Computed values

With DFT (r2SCAN), we obtain for a (001)-oriented surface of LuFeO3 orthoferrite a γ_surf of 1.49 J/m2.
Calculations on the (11-2) surface of Ba3MgSi2O8 in C2/c with DFT (r2SCAN) yield a γ_surf of 0.92 J/m2.
Calculations on Ge3 Sc5 in P6_3/mcm, #193 with DFT (r2SCAN) yield a crystallographic density Dx of 4.57 g/cm³, a decomposition energy (negative if stable) of -98 meV atom⁻¹, an E_coh per atom of 4.89 eV/atom and a density of states at the Fermi energy of 0.55 per eV per atom.
Calculations on Ge1 Li2 O5 V1 in P4/nmm, #129 with DFT (r2SCAN) (remark: the magnetic order is undecided) yield a net spin moment of 0.00 μ_B/atom.
With hybrid DFT (HSE06), we obtain for chalcopyrite AgAlS2 in I-42d a V/N of 21.4 Å³ per atom. Measurements on AgAlS2 (I-42d) find a volume of 20.80 Å³/atom (diffraction).
Calculations on neutral v_Te in Ga1 Ge1 Te1 in R-3m, #166 with DFT (r2SCAN) yield a vacancy-induced change in total magnetic moment of 0.00 Bohr magnetons.
Calculations on Ga3 Mg10 Zn3 in P-62m, #189 with DFT (r2SCAN) yield a net spin moment of 0.00 μ_B/atom.
Calculations on the (01-18) surface of HfZr3N4 in R-3m with the study of adsorption in HSE06 (starting from r2SCAN's structures) yield an Ead of H using HSE06 of -0.50 eV, an Ead of Cl using HSE06 of -2.52 eV and a HSE06 adsorption energy difference ΔE_H* − ΔE_Cl* of 2.02 eV.
Calculations on Ca1 Ga4 in I4/mmm, #139 with DFT (r2SCAN) yield a calculated band gap Eg of 0.00 eV.
With r2SCAN+rVV10, we obtain for NaNbO3 (phase Q) a V/N of 11.7 Å³ per atom. In the lab, it shows a volume of 12.28 Å³/atom (diffraction).
With DFT (r2SCAN), we obtain for BaMn2O4 in Pbcm a maximum on-site magnetic moment of 3.11 Bohr magnetons, a μ_0M_s of 0.00 T and a ferromagnetic stabilization energy relative to the lowest competing magnetic order of -96 meV per magnetic atom.
Calculations on Bi1 Te2 Tl1 in R-3m, #166 with r2SCAN+rVV10 yield a shear modulus G of 20 GPa and a Young's modulus E of 51 GPa.
Calculations on SrPd3B in Pm-3m with DFT (r2SCAN) yield a net spin moment of 0.00 μ_B/atom.
Calculations on huntite-type YGa3(BO3)4 in R32, #155 with the study of doping limits (r2SCAN, against HSE06's band edges) yield an n-type pinning energy below the CBM of 1.75 eV and a p-type doping limit relative to the valence band maximum of 1.27 eV.
With r2SCAN+rVV10, we obtain for cubic PbTiO3 in Pm-3m, #221 a net spin moment of 0.00 μ_B/atom.
With DFT (r2SCAN), we obtain for YFe2Ga in Pmma a B0 of 89 GPa.
Calculations on LaLu3S6 in P21/m with a calculation of effective masses (r2SCAN on HSE06's structure, without spin-orbit coupling) yield an energy separation between the CBM and the opposite-spin conduction band edge of 0.00 eV, a vertical energy gap from the conduction band edge to the next band up of 1.00 eV, a minimum VB1–VB2 splitting over states near the VBM of 0.35 eV, a lowest hole effective mass in any crystal direction of 0.31 m0, a mh* along the heaviest direction of 1.57 m0 and a depth of the highest opposite-spin valence state below the valence band maximum of 0.00 eV.
Calculations on Ce1 Ho1 Si1 in I4/mmm, #139 with r2SCAN+rVV10 (remark: 4f moments left out; the magnetic order is undecided) yield a net spin moment of 0.24 μ_B/atom.
With DFT (r2SCAN), we obtain for Rh2 W1 Zn1 in I4/mmm, #139 a V/N of 14.0 Å³ per atom.
With DFT (r2SCAN), we obtain for a (10-10)-oriented surface of Pt1 Tl1 in P6_3/mmc, #194 a work function Φ of 4.14 eV.
With DD-r2SCANH with spin-orbit coupling, we obtain for Br4 I3 Ta3 Te1 in P3m1, #156 a calculated band gap Eg of 1.60 eV.
Calculations on a neutral Bi vacancy in BiInS2 in P21/m (Bi-rich) with r2SCAN+rVV10 yield a ΔEf of 0.72 eV.
Calculations on a (112)-oriented surface of In3 Zr1 in I4/mmm, #139 (sites: 1) with RPA, on RPBE's structures yield an adsorption energy of OH in the random phase approximation of -1.45 eV.
With hybrid DFT (HSE06), we obtain for Cd31MnO16Te16 in C2 a calculated band gap Eg of 0.42 eV.
With hybrid DFT (HSE06), we obtain for Al4SnO7 in Pmn21 a calculated smallest direct band-gap energy Eg,dir of 5.10 eV.
Calculations on a neutral Se vacancy in Cu2GaAlSe4 in P2221 (Se-rich) with DFT (r2SCAN) yield a ΔEf of 2.86 eV.
With DFT (r2SCAN), we obtain for a (21-30)-oriented surface of Ir3 Zn1 in P6_3/mmc, #194 a γ_surf of 2.02 J/m2.
With r2SCAN+rVV10, we obtain for Au1 Cl4 Tl1 in C2/c, #15 a calculated band gap Eg of 1.66 eV.
Calculations on BiAs in R3m with r2SCANh yield a ΔEf of -0.02 eV/atom.
Calculations on a (111)-oriented surface of C2 Gd1 Ni1 in Amm2, #38 with DFT (r2SCAN) yield a γ_surf of 1.42 J/m2.
Calculations on Mg11 Pt1 Sr1 in C2/m, #12 with DFT (r2SCAN) yield a ΔEf of -0.19 eV/atom.
Calculations on Nb2 Ru1 Ta2 in R-3m, #166 (non-spin-polarized) with DFT (r2SCAN) yield a ΔEf of -0.17 eV/atom.